Calculated properties

Crystal  Space group  System  Functional  Average volume per atom [Å3/atom]  lab value
YAl₂Ga₂  I4/mmm  -  GGA-PBEsol  19.4  -
marcasite FeTe₂  Pnnm  at 3 GPa  DFT-LDA  19.3  FeTe2 (Pnnm) at ambient pressure: volume = 21.44 Å³/atom (diffraction)
Al₂PBi  I4̄2d  ε_[001] = +3%, uniaxial  GGA-PBEsol  25.6  -
Ba3Ti2S6  I4/mmm  -  PET-OMat-S (machine-learned potential)  26.3  -
MoGeO₂  R3̄m  ε_[112̄0] = -1%, uniaxial  GGA-PBEsol  11.6  -
SbRuF₆  R3̄  -  GGA-PBEsol  15.1  -
Cd2In2O5  R3m  -  MACE-MPA-0 (machine-learned potential)  15.3  -
YAu5  F-43m  -  r²SCAN+SOC  19.3  -
SrBa2PbTeSe3  Pm  -  vdW-DF3-opt1  33.9  -
GaAl₂N₃  Imm2  at 9 GPa  GGA-PBEsol  10.3  -
HfTi₂Cu₂NiAl₃  Amm2  -  GGA-PBEsol  14.7  -
rock-salt ScP  -  -  HISS  18.7  volume = 18.74 Å³/atom (diffraction)